With PET-OMat-S (machine-learned potential), we obtain for Ga3Al3As2Sb4 in Cm a frequency of the lowest Γ-point optical mode (negative values denote imaginary frequencies) of 41.52 1/cm.
With PET-OMat-S (machine-learned potential), we obtain for chalcopyrite AgGaTe2 an atomic volume of 31.7 Å^3/atom. In experiments on it, the volume is 29.51 Å³/atom (diffraction).
With optB86b-vdW, we obtain for Ge6SSe3Te2 in C2/m (remark: doubtful: it includes the strain energy of another functional's geometry) an E_f of -0.23 eV atom⁻¹.
Calculations on AuAgPb3 in C2 (-3% [001] uniaxial strain) with DFT-r2SCAN yield a theoretical electronic band gap of 0.00 eV.